Computed values

InGa5N6 [P3m1, trigonal] (under biaxial strain of -1.5% in the (0001) plane) was studied in GGA-PBEsol, where its atomic volume equals 11.7 A^3/atom. Within MACE-MPA-0 (machine-learned potential), NaCuClBr [R3m, rhombohedral] is found to have a formation energy from the elements of -1.01 eV atom⁻¹. MgSnN2 [R3m, rhombohedral] ([0001] axis strained uniaxially by +3%) was studied in r²SCAN, where its energy difference ΔE with respect to the unstrained lattice equals 8.478 meV atom⁻¹ and its uniaxial stress (+ tensile, − compressive) equals 6.430 GPa. Within rev-vdW-DF2, Ge2TeSe [Pmc21] (-3.6% uniaxial strain along [100]) is found to have an atomic volume of 25.9 A^3/atom. LuNiSi [Pnma, orthorhombic] was studied in GGA-PBE, where its computed k-mesh bandgap (can be wider than the actual bandgap, values under 0.1 eV given as 0) equals 0.00 eV. Ta3Mo3ZnGe [R3] was studied in GGA-PBE, where its a-axis length equals 7.163 Å, its c-axis length equals 8.758 Å, its density ρ equals 12.40 g cm⁻³, its ⟨dNN⟩ equals 2.587 Å, its shortest center-to-vertex distance in the Mo coordination polyhedron equals 2.511 Å and its longest Mo–neighbour distance in the first coordination sphere equals 3.117 Å. Within AM05, In4NPAs2 [Cm, monoclinic] (ordering with Cm symmetry, 46% of pairs unlike) is found to have a computed E_gap of 0.00 eV. GeC5 [P3m1, trigonal] (under biaxial strain of +2.4% in the (0001) plane) was studied in GFN1-xTB (tight binding), where its atomic volume equals 7.9 A^3/atom. Within EAM (force field), TiCo2Ta [P4/mmm, tetragonal] ([001]–[110] shear strain: +1.2%) is found to have an energy difference ΔE with respect to the unstrained lattice of 0.513 meV atom⁻¹ and a shear stress component of 0.990 GPa. Ga5PAs4 [R3m, rhombohedral] was studied in GGA-PBEsol, where its a-axis length equals 3.971 Å, its c-axis length equals 48.62 Å, its density ρ equals 5.095 g cm⁻³, its ⟨dNN⟩ equals 2.419 Å, its shortest center-to-vertex distance in the P coordination polyhedron equals 2.358 Å and its longest P–neighbour distance in the first coordination sphere equals 2.407 Å. Within PBE+D3(BJ), B4N3P [P-6m2, hexagonal] is found to have a formation energy from the elements of -0.26 eV atom⁻¹. Within GGA-PBE, Li2LuInO4 [I-4m2, tetragonal] is found to have an electron effective mass of 0.37 m₀. Mg5HgSe2Te4 [P3m1, trigonal] was studied in PET-MAD-S 1.6 (machine-learned potential), where its elastic stiffness coefficient c44 equals 10.99 GPa, its Poisson's ratio (Hill) equals 0.348, its longitudinal sound speed in the polycrystalline material equals 3.615 km/s, its S-wave velocity of the polycrystalline material equals 1.743 km/s and its elastic Debye temperature θD equals 184.8 K. Within rev-vdW-DF2, MnI2 [C2/m] is found to have an avg. NN distance at the I site (3 neighbors) of 2.883 Å. Co2PtNiSi4 [Pm] (-1.5% biaxial strain in the (001) plane) was studied in GFN1-xTB (tight binding) (remark: doubtful: it relaxed to a cell whose proportions differ from the given one's by over 8%), where its atomic volume equals 13.5 A^3/atom. Within GGA-PBE, 4H-Ag (relaxed from P63/mmc) is found to have a ρλ figure of merit for c-axis transport of 9.130 10⁻¹⁶ Ω m² and a total energy with respect to the face-centered cubic phase of 3.28 meV atom⁻¹. Within SevenNet-0 (machine-learned potential), SrMgFeH6 [F-43m, cubic] is found to have a wavenumber of the lowest-lying optical phonon at the Brillouin zone centre (negative if imaginary) of -488.7 cm-1. Within LDA, rutile SnO2 [P4_2/mnm, tetragonal] (+1.5% biaxial strain parallel to (110), zero out-of-plane strain) is found to have an electron effective mass of 0.16 m₀. Experimentally, unstrained SnO2 (P42/mnm) has an electron mass of 0.3 m_e (density-of-states). Within r²SCAN, Pb2GeSi5 [Cm, monoclinic] (ε = -3% along [010], all other strain components zero) is found to have a ⟨dNN⟩ of 2.439 Å, a shortest center-to-vertex distance in the Si coordination polyhedron of 2.377 Å and a longest Si–neighbour distance in the first coordination sphere of 2.596 Å. Within PBE+D3(BJ), AlBNSb [P-6m2, hexagonal] (remark: doubtful; without LO-TO splitting) is found to have a highest optical phonon frequency at Γ of 930 cm-1. SnCSi [Pm] was studied in GGA-PBE, where its N(E) within ~0.4 eV of EF equals 0.323 states/eV per atom. rock-salt ZnO [Fm-3m, cubic] was studied in PET-MAD-S 1.6 (machine-learned potential), where its longitudinal sound speed in the polycrystalline material equals 6.322 km/s, its S-wave velocity of the polycrystalline material equals 3.291 km/s and its elastic Debye temperature θD equals 514.3 K. Experiment gives ZnO (P63mc) a longitudinal speed of sound of 6.4 km/s (300 K) and a Debye temperature of 416 K. Experiment gives ZnO (zincite, P63mc) a transverse speed of sound of 2.95 km/s. HgZnSeTe [Amm2, orthorhombic] was studied in PET-OMat-S (machine-learned potential) (remark: without LO-TO splitting), where its highest optical phonon frequency at Γ equals 184 cm-1. Within r²SCAN, KCdCO3F [P-6m2] is found to have a formation energy from the elements of -1.93 eV atom⁻¹. BaSrTi2O6 [P4/mmm, tetragonal] was studied in GGA-PBE (remark: doubtful), where its harmonic mean of the directional hole effective masses equals 1.171 m₀. orthorhombic tridymite (SiO2) [C222_1, orthorhombic] (under biaxial strain of +1.5% in the (001) plane) was studied in mBJ, where its computed Eg^dir equals 8.832 eV. As measured, unstrained SiO2 (P42/mnm) has an optical gap of 8.75 eV (single crystal, 290 K, optical absorption threshold). Within GGA-PBEsol, Pt2Pb7Sn [Cm, monoclinic] (under biaxial strain of -0.5% in the (001) plane) is found to have an a-axis length of 9.361 Å, a lattice constant b of 9.345 Å, a c-axis length of 6.006 Å, a density ρ of 12.39 g cm⁻³, a ⟨dNN⟩ of 2.856 Å and a shortest center-to-vertex distance in the Pt coordination polyhedron of 2.742 Å. Within GGA-PBE, CoCuTe4 [P2_1/c, monoclinic] is found to have a N(E) within ~0.4 eV of EF of 0.412 states/eV per atom. Y2ScInN4 [Cmme, orthorhombic] was studied in r²SCAN (remark: doubtful), where its harmonic mean of the directional hole effective masses equals 0.499 m₀. Within LDA, SbGaAl2N4 [P-42m] is found to have a N(E) within ~0.2 eV of EF of 0.310 states/eV per atom. ZrSiGe2 [P3m1, trigonal] was studied in LDA, where its formation energy from the elements equals 0.35 eV atom⁻¹. Within WC, TaVC2 [P-6, hexagonal] (lattice fixed to that of TaNbC2) is found to have a N(E) within ~0.4 eV of EF of 0.597 states/eV per atom.